DFT (PBEsol) gives VNbTa6P8 (Pmm2, #25) a density ρ of 10.11 g cm⁻³, a formation energy ΔEcp relative to the most competing phases of 11 meV atom⁻¹ and a density of states at the Fermi energy of 0.05 per eV per atom. the study of adsorption in HSE06+D4 (starting from r²SCAN+rVV10's structures) gives the (100) surface of Rh2IrS4 (C2/m) an energy of adsorption of hydrogen from D4-corrected HSE06 of -1.00 eV, an energy of adsorption of sulfur from D4-corrected HSE06 of -1.04 eV and a difference in adsorption energies ΔE_ads(H) − ΔE_ads(S) from D4-corrected HSE06 of 0.04 eV. SCAN predicts that Zn4Ba4Ge19 (R3c, #161) has a density ρ of 5.87 g cm⁻³. r2SCAN meta-GGA predicts that BaCo2Si2 (Pnma) has a shear modulus of 24 GPa and a tensile modulus of 64 GPa. r2SCAN meta-GGA predicts that a P_S center in MgCu3Ba6Li7Ge4Si2S24 (P1, #1) has a room-temperature spectral width of the acceptor emission of 0.31 eV. r2SCAN meta-GGA predicts that TiTa5Re10N24 (C2/m) (remark: the magnetic order is undecided) has a largest atomic magnetic moment of 0.17 μ_B, a magnetisation μ0M of 0.00 T, an absolute value of the spin polarization at EF of 0.00 % and an energy change from FM to the most stable non-FM ordering of -3 meV per magnetic atom. DFT (PBEsol) predicts that the (20-21) surface of NiB (P63/mmc, #194) (no spin) (remark: perhaps lowered by a distortion) has an E_surf of 0.81 J/m². r²SCAN+rVV10 predicts that Ir2N (P63/mmc, #194) has a density ρ of 18.78 g cm⁻³, a formation energy ΔEcp relative to the most competing phases of 977 meV atom⁻¹, a cohesive energy Ec of 5.70 eV per atom and a density of states at the Fermi energy of 0.86 per eV per atom. HSE06 hybrid DFT gives NaBiO3 (P-1) a computed Eg^dir of 2.65 eV. r²SCAN+rVV10 gives the (21-30) surface of wurtzite AlN (P63mc) an E_surf of 2.74 J/m². r2SCAN meta-GGA predicts that a neutral V_N center in Gd5Sm2CaN8 (I4/mmm, #139) (remark: 4f moments left out) has a change in net spin moment caused by a single vacancy of 2.98 μ_B. r²SCAN+rVV10 gives MgCN2 (I-42d, #122) an enthalpy of formation of -0.25 eV per atom. Experimentally, MgCN2 (R-3m) has a formation enthalpy of -61 kcal/mol (298 K). RPBE gives the (201) surface of Lu2Pd2In (P4/mbm) a ΔE_C (RPBE) of 2.90 eV, an adsorption energy of CH3 calculated with the RPBE functional of 0.62 eV and a RPBE adsorption energy difference ΔE_C − ΔE_CH3 of 2.28 eV. r2SCAN meta-GGA predicts that the (010) surface of HfY13Ge7Se7 (C2, #5) has a r2SCAN molecular adsorption energy of H2 of -0.36 eV. r2SCAN meta-GGA gives Cu3Ti (P63/mmc, #194) a bulk modulus B0 of 136 GPa. r²SCAN+U gives CoSiO3 (R-3) a density ρ of 4.99 g cm⁻³ and a formation energy ΔEcp relative to the most competing phases of 91 meV atom⁻¹. In the lab, CoSiO3 (orthopyroxene, Pbca) shows a density of 4.222 g/cm³. r²SCAN+rVV10 predicts that BiSnZnSb (R3m, #160) has a net magnetic moment μ of 0.00 Bohr magnetons per atom. r2SCAN meta-GGA predicts that CaAg2O4 (I41/a) has a net magnetic moment μ of 0.00 Bohr magnetons per atom. r²SCAN+rVV10 gives W4LiSi9P15 (P-3m1, #164) (no spin) a density ρ of 4.50 g cm⁻³ and a cohesive energy Ec of 4.83 eV per atom. the study of a defect (r²SCAN, against HSE06's band edges) gives a Si_P center in Al3GaAs2P2 (C2, #5) an energy of formation of the defect with the Fermi energy at the gap centre, in the growth limit that favours it of 1.10 eV. r2SCAN meta-GGA gives the (11-23) surface of BiAl8Zn8As7S8 (R3m, #160) an E_surf of 0.74 J/m². r2SCAN meta-GGA predicts that the (112) surface of ZnCaGeO4 (Pnma, #62) has an E_surf of 1.14 J/m². r2SCAN meta-GGA predicts that Zr3Hf2N4 (P-3m1, #164) has an equilibrium crystal shape (ECS) elongation of 1.03, a flatness of the equilibrium crystal shape of 1, a fractional area of the dominant set of symmetry-equivalent faces on the Wulff polyhedron of 91 %, an area-weighted mean surface energy from the Wulff construction of 1.67 J/m², a formation energy of a 5 nm nanoparticle of -1.534 eV per atom and an equilibrium morphology sphericity of 0.83. r²SCAN0 predicts that TiIn7Sc7PbF48 (P1, #1) has a density ρ of 3.76 g cm⁻³. r²SCAN+rVV10 predicts that Sb3O4F7 (P21/m) has a shear modulus of 26 GPa and a tensile modulus of 61 GPa. r2SCAN meta-GGA gives the (10-14) surface of In2Ta4O11 (R-3c) an E_vac − E_VBM of 5.11 eV. PBEsol against the same mixture relaxed again gives Cu2Ac3BaN4 (Amm2, #38) (compare: mixture) an E(compound) − E(competing-phase mixture) in PBEsol of -12 meV atom⁻¹. r²SCAN+rVV10 predicts that MgLi6Na6O7 (R-3, #148) has an enthalpy of formation of -1.66 eV per atom. r2SCAN meta-GGA gives LaAgSe (P63/mmc) a bulk modulus B0 of 65 GPa. r2SCAN meta-GGA predicts that Zn2Ag4Br7Cl (P-43m, #215) has a cell volume per atom of 26.1 Å^3/atom. r2SCAN meta-GGA gives the (001) surface of Ti2ZrSr3N6 (Pmmn, #59) a r2SCAN molecular adsorption energy of CH4 of -0.13 eV. a Pourbaix diagram (r²SCAN, with tabulated energies of ions and oxides) predicts that MnNb35N18 (Cm) (pH: 7) has a Pourbaix decomposition energy at pH 7 and 1.23 V of 5.56 eV per atom, a fraction of non-O, non-H atoms dissolved or released as gas at pH 7 and 1.23 V of 33 % and a Pilling–Bedworth ratio for the O-containing solids formed at pH 7 and 1.23 V of 2.1.